{"formula": "ordered Cs0.5Rb0.5GeCl3", "sg": "No. 6", "xc": "DFT (PBEsol)", "formation enthalpy [eV per atom]": -1.38}
{"formula": "Ag4CGeS6 (010)", "sg": "No. 8", "case": "5.9 Å thick film", "xc": "SevenNet-0 (machine-learned potential)", "γ_surf [J/m^2]": 0.06}
{"formula": "SSeW", "sg": "No. 44", "case": "freestanding sheet, 2L", "xc": "PBE+D3(BJ)", "calculated bandgap energy [eV]": 1.26, "experimental value": "SSeW (P3m1): optical gap = 1.9 eV (film, 1 layer, 0 K, photoluminescence)"}
{"formula": "niobium oxide diiodide (NbOI2)", "sg": "No. 5", "case": "point defect Ta_Nb, with 12.5% tantalum", "xc": "PBE+D3(BJ)", "calculated maximum gap around the Fermi energy [eV]": 0.724, "calculated highest occupied to lowest unoccupied eigenvalue gap [eV]": 0.724, "experimental value": "NbOI2 (C2): optical gap = 1.74 eV (nanostructure, 100 nm, optical absorption)"}
{"formula": "bcc Fe", "sg": "Im-3m", "case": "Hf substituting for Fe, 12.5% Hf", "xc": "DFT (PBE)", "a [Å]": 2.934, "mean dopant-site bond length (CN = 8) [Å]": 2.541, "change in average atomic volume [%]": 9.899}
{"formula": "beta-BaCu2S2", "xc": "DFT (PBEsol)", "atomic volume [Å^3/atom]": 18.5, "experimental value": "BaCu2S2 (Pnma): volume = 19.51 Å³/atom (diffraction)"}
{"formula": "Cu2Ni (010)", "sg": "No. 71", "case": "3.5 Å thick film", "xc": "DFT (PBEsol)", "work function Φ [eV]": 4.98}
{"formula": "corundum-type indium sulphide", "xc": "r2SCAN meta-GGA", "VRH shear modulus G [GPa]": 27.58, "E_Hill [GPa]": 74.49, "C11 [GPa]": 131.7, "C12 [GPa]": 74.10, "C13 [GPa]": 54.68, "C33 [GPa]": 121.2}